Formula; Symmetry; Case; lab value; Functional; Remark; Result
monoclinic CsKO2Pd; C2/m; -; -; HISS; -; calculated band gap 4.1 eV
cubic InLiPtZr; F-43m; under biaxial strain of +2% in the (001) plane, other dimensions fixed; -; AM05; -; "energy relative to the unstrained cell 12.10 meV/atom; mean in-plane stress, positive in tension 5.434 GPa"
orthorhombic CoGe2Ir; Pmn21; uniaxial [010] strain of -1%; -; r2SCAN; -; "longest distance from Ir to its first shell of neighbours 3.123 Å; mean transverse strain 0.537 %"
hexagonal Ge2SiTi3Zr3; P-62m; -; -; r²SCAN+D3(BJ)+SOC; -; formation energy -0.9 eV/atom
tetragonal Al6As3PSb2; P-4m2; -; -; PET-OMat-S (machine-learned potential); -; "shear modulus (Hill average) 34.97 GPa; Young's modulus (Hill average) 88.23 GPa; elastic constant C11 115.6 GPa; elastic constant C12 24.40 GPa; elastic constant C13 45.75 GPa; elastic constant C33 92.35 GPa"
monoclinic AsBe2P3Sn2; C2; -; -; PET-MAD-S 1.6 (machine-learned potential); -; volume 20 Å³/atom
rhombohedral Al5AsSb4; R3m; 1 GPa; -; PET-MAD-S 1.6 (machine-learned potential); -; volume 28 Å³/atom
cubic Mg4RbSr; F-43m; -; -; MACE-MPA-0 (machine-learned potential); -; lowest optical phonon at the zone centre (negative if imaginary) 82.98 cm⁻¹
rhombohedral gold (Au); R-3m; -; -; rSCAN; -; "density of states within about 0.2 eV of the Fermi level 0.278 states/eV per atom; mean Fermi velocity 13.65 10⁵ m/s"
orthorhombic AlBa2Si3; Imm2; -; -; PBEsol; without LO-TO splitting; highest zone-center phonon frequency 388 cm-1
rhombohedral Ga4InP5; R3m; +2% strain along [0001], no Poisson relaxation; -; HSE06; -; calculated band gap 1.8 eV
wurtzite cadmium sulfide; -; under +2.25% shear between [0001] and [1-100]; CdS (F-43m): highest zone-centre phonon 246 cm⁻¹ (film, 4.1 nm, 100 K, in situ resonant Raman); r2SCAN; without LO-TO splitting; highest zone-center phonon frequency 296 cm-1